Computed values

Within PBEsol, the (110) surface of orthorhombic OsRuB4 (Pmm2, #25) (t_film = 4.9 Å) is found to have a nearest-neighbor distance averaged over all atoms of 1.866 angstrom, a slab thickness d between the centres of the outermost atoms of 3.130 angstrom and a closest atom–atom distance of 1.732 angstrom. A neutral C vacancy (next to 4 Ta and 2 Ti) in TaTiC2 (P4/mmm) (32-atom cell, from the pure elements) was studied in PBE, where its defect formation energy equals 0.69 eV. The (11-20) surface of 2H delafossite copper indium oxide (t_film = 8.3 Å) was studied in r2SCAN+D3(BJ) (remark: doubtful: it includes the strain energy of another functional's geometry), where its E_surf equals 1.24 J/m². Within PBE, the (11-20) surface of rhombohedral PdAu (R-3m, #166) (t_film = 5.7 Å) is found to have a work function of 5.15 eV. Within LDA, Li4Si3GeO10 (P1) is found to have a mean interatomic distance between germanium and its 4 nearest neighbouring atoms of 1.742 angstrom. The (001) surface of orthorhombic perovskite sodium tantalate (Pnma, #62) (t_film = 8.2 Å) was studied in PBEsol, where its nearest-neighbor distance averaged over all atoms equals 1.999 angstrom, its slab thickness d between the centres of the outermost atoms equals 7.471 angstrom and its closest atom–atom distance equals 1.807 angstrom. As measured, TlI (Cmcm) has an electron affinity of 3 eV. A sheet of TlI (Cmcm) (3 layers) was studied in LDA, where its EA equals 3.16 eV. When Cd0.8Zn0.2Te (alloy, F-43m) is measured, the optical gap is 1.57 eV (300 K, transmission cut-on energy, optical transmission). Within HSE06@PBE, orthorhombic Cd4ZnTe5 (Imm2, #44) is found to have a calculated minimum direct energy gap of 1.361 eV. Within PBE, the (11-20) surface of CuPt-ordered Ga2AsSb (R3m) (8.3 Å film) is found to have a valence band maximum below the vacuum level of 4.69 eV. Experimentally, V4GaS8 (F-43m) has a volume of 17.34 Å³/atom (diffraction). cubic V4GaS8 was studied in PBEsol, where its average volume per atom equals 16.7 Å³/atom. Neutral Ge on the Zr site (5-fold site) in tetragonal Zr2V2GeSi (P4mm, #99) (supercell of 24 atoms) was studied in r2SCAN+rVV10, where its N(E) within ~0.4 eV of EF equals 0.529 states/eV per atom. Within PBEsol, the (110) surface of tetragonal Pb4SnSe5 (I4/mmm, #139) (t_film = 6.1 Å) (remark: doubtful) is found to have an E_surf of 0.17 J/m². Within AM05, cubic CsRbKScH6 (F-43m, #216) is found to have a mh* (harmonic average over directions) of 1.259 m_e. Within PBE, the (0001) surface of t-tellurium (t_film = 8.0 Å) is found to have an E_surf of 0.56 J/m². Within rigid-ion Morse (force field), tetragonal Ba2SrCaSn4O12 (I4/mmm, #139) is found to have an average volume per atom of 13.6 Å³/atom. Within PET-MAD-S 1.6 (machine-learned potential), tetragonal Pb8Se3STe4 (I4/mmm, #139) is found to have a B0 of 39 GPa.